Simulation summary

orthorhombic Sn₂PbSi (Pmm2, no. 25) was studied in PW91, where its atomic volume equals 34 Å3/atom.
Within r2SCAN, trigonal Al₅GaN₆ (P31m, no. 157) is found to have an enthalpy of formation of -1.5 eV/atom.
Within r2SCAN, spinel CoNi2S4 (Fd-3m) (+2.4% biaxial strain in the (001) plane) is found to have an atomic volume of 15 Å3/atom.
trigonal ordered AlTe₀.₅Se₀.₂₅S₀.₂₅ (P3m1, no. 156) (biaxially strained by +1.5% in the (0001) plane) was studied in r2SCAN+D4, where its atomic volume equals 28 Å3/atom.
CdCl2-type cobalt dichloride was studied in LDA+U, where its direction-averaged hole mass m_h (harmonic mean) equals 1.125 m_e and its maximum local spin moment equals 2.642 μ_B. As measured, it has an ordered moment of 3.1 μB (rhombohedral, for Co, neutron diffraction).
Within LDA, a two-dimensional (2D) nanosheet of AsNbSe₄ (remark: doubtful) is found to have a work function φ of 5.5 eV.
Within SevenNet-l3i5 (machine-learned potential), OsRh3B8 (Amm2) is found to have a bulk modulus K of 283 GPa.
Within PET-MAD-S 1.6+D3(BJ) (machine-learned potential), monoclinic InTaS₂Se₂ (Pm, no. 6) (biaxially strained by +0.5% in the (100) plane) (remark: without LO-TO splitting) is found to have a top zone-centre optical mode of 333 cm⁻¹.
Within LAK, TlAg2PS4 (I-42m) is found to have a direction-averaged hole mass m_h (harmonic mean) of 0.529 m_e.
tetragonal ordered Zr₀.₅Hf₀.₅C (P4/mmm, no. 123) was studied in PET-OMAD-S (machine-learned potential), where its G_VRH equals 147.2 GPa, its E_Hill equals 362.4 GPa, its C11 equals 416.4 GPa, its C12 equals 171.3 GPa, its C13 equals 85.54 GPa and its C33 equals 500.3 GPa.
Within PET-OMAD-S (machine-learned potential), trigonal AuInSn₂ (P3̄m1, no. 164) is found to have a C44 of 12.15 GPa, a Poisson's ratio (Hill) of 0.390, a polycrystalline longitudinal sound velocity of 2.645 km/s, a polycrystalline shear wave velocity of 1.122 km/s and a θ_D from the mean sound velocity of 128.1 K.
tetragonal Sn₅Pb₃O₈ (P4mm, no. 99) was studied in rVV10, where its enthalpy of formation equals -1.4 eV/atom.
Within PBEsol, AuCuSn2 (Imm2) (+3% biaxial strain in the (100) plane) is found to have an average DOS within approximately ±0.2 eV of the Fermi level of 0.364 states/eV per atom.
Within r2SCAN, CuPt-ordered InSb₀.₅As₀.₅ (biaxially strained by +1.2% in the (0001) plane) (remark: doubtful) is found to have an average DOS within approximately ±0.2 eV of the Fermi level of 0.017 states/eV per atom.
Within PBE, tetragonal IrRh (P4/mmm, no. 123) (-2.25% biaxial strain in (001), no Poisson relaxation) is found to have a calculated energy gap of 0.0 eV.
Within LAK, rhombohedral ordered Sc₀.₅In₀.₅N (R3̄m, no. 166) (biaxially strained by -1% in the (0001) plane) is found to have a calculated smallest direct gap of 3.185 eV.
Within r2SCAN+D3(BJ), monoclinic titanium(IV) bromide (C2/c, no. 15) (biaxially strained by +2.4% in the (001) plane) (remark: doubtful) is found to have a direction-averaged hole mass m_h (harmonic mean) of 1.089 m_e.
Within GW (G₀W₀@PBE), Te (P3221) is found to have a calculated energy gap of 1.2 eV. When Te (hexagonal, P3121) is measured, the band gap is 0.33 eV.
Within r2SCAN, tetragonal Nb₂Ti₃N₅ (I4/mmm, no. 139) is found to have an enthalpy of formation of -1.6 eV/atom.
Within PBE0, tetragonal CsRbMnCl₄ (I4mm, no. 107) (in the ferromagnetic phase) is found to have a net magnetic moment μ of 0.7 μ_B/atom.
monoclinic ordered Mg₀.₅Zn₀.₅O (C2/m, no. 12) was studied in PBE, where its atomic volume equals 10 Å3/atom.
Within LDA, orthorhombic Cd₅Al₃ (Amm2, no. 38) (biaxially strained by -1% in the (001) plane) is found to have an average DOS within approximately ±0.2 eV of the Fermi level of 0.353 states/eV per atom.
tetragonal NaGaTe₂ (I4/mcm, no. 140) was studied in PET-OMAD-S+D3(BJ) (machine-learned potential), where its C44 equals 16.27 GPa and its Poisson's ratio (Hill) equals 0.296.
Within CHGNet 0.3.0 (machine-learned potential), orthorhombic ordered Ge₀.₁₂₅Si₀.₈₇₅ (Amm2, no. 38) (remark: without LO-TO splitting) is found to have a top zone-centre optical mode of 396 cm⁻¹.
orthorhombic platinum monogermanide was studied in PBE, where its lowest optical phonon frequency at Γ (imaginary shown as negative) equals 42.57 cm⁻¹.
Within HSE06@PBE, a sheet of GeGaSbSe4 is found to have an electron affinity (EA) of 4.7 eV.
Within GFN1-xTB (tight binding), orthorhombic ordered W₀.₇₅Mo₀.₂₅S₂ (Pmm2, no. 25) is found to have a calculated energy gap of 1.4 eV. Experimentally, W0.75Mo0.25S2 (alloy, P63/mmc) has a band gap of 2.27 eV (1 layer, 300 K, scanning tunnelling spectroscopy).
Within r2SCAN, HfZrTi2O8 (Cmm2) is found to have a longest Zr–X distance (X = first-shell neighbor) of 2.098 Å.
monoclinic Ag₂CuSn (P2₁/m, no. 11) (biaxially strained by +1.5% in the (100) plane) was studied in LAK, where its calculated energy gap equals 0.0 eV.
Within GW (G₀W₀@PBE), rhombohedral ordered Na₀.₅Li₀.₅NbO₃ (R3, no. 146) is found to have a calculated energy gap of 4.6 eV.
Within rigid-ion Morse (force field), orthorhombic SnSi₂O₆ (C222, no. 21) (biaxially strained by -1.6% in the (001) plane) is found to have an atomic volume of 17 Å3/atom.
Within PET-OMAD-S (machine-learned potential), trigonal WSi₃C₄ (P3m1, no. 156) is found to have an enthalpy of formation of 0.0 eV/atom.